Calculated properties

[PBEsol] AlBNP [P3m1]: elastic Debye temperature = 904.0 K
[r2SCAN] AlCSc3 [Pm-3m], same cell size and shape as Ti3AlC (remark: doubtful): density of states within about 0.2 eV of the Fermi level = 0.152 states/eV per atom
[PBEsol] lithium calcium germanate [I-42m]: lattice constant a = 5.120 Å, lattice constant c = 6.569 Å, density = 3.676 g/cm³, mean distance to the nearest neighbour = 1.892 Å [measured: a = 5.141, c = 6.595 Å]
[r2SCAN] Cu2La [P6/mmm]: lowest optical phonon at the zone centre (negative if imaginary) = 118.5 cm⁻¹, resistivity from phonons at 300 K (in the basal plane) = 16.81 μΩ cm, resistivity from phonons at 300 K (along c) = 28.15 μΩ cm, electron-phonon coupling constant λ = 0.458, electrons' mean free path at 300 K = 6.219 nm
[PBEsol] WC-type tantalum monocarbide: bulk modulus = 311 GPa [measured: TaC (Fm-3m): bulk modulus = 344 GPa (room-temperature experiment of Brown et al. 1966)]
[AM05] hcp Y [P63/mmc]: density of states within about 0.2 eV of the Fermi level = 1.952 states/eV per atom, mean Fermi velocity = 2.584 10⁵ m/s
[vdW-DF2] TiNbCu2 [Pmmm], on the lattice of TiMoCu2: density of states within about 0.2 eV of the Fermi level = 0.973 states/eV per atom, mean Fermi velocity = 3.822 10⁵ m/s
[PBEsol] Ni3S2Sc2 [R-3m]: density of states within about 0.2 eV of the Fermi level = 0.451 states/eV per atom, shear modulus (Hill average) = 50.56 GPa, Young's modulus (Hill average) = 131.2 GPa, elastic constant C11 = 175.3 GPa, elastic constant C12 = 75.42 GPa, elastic constant C13 = 75.71 GPa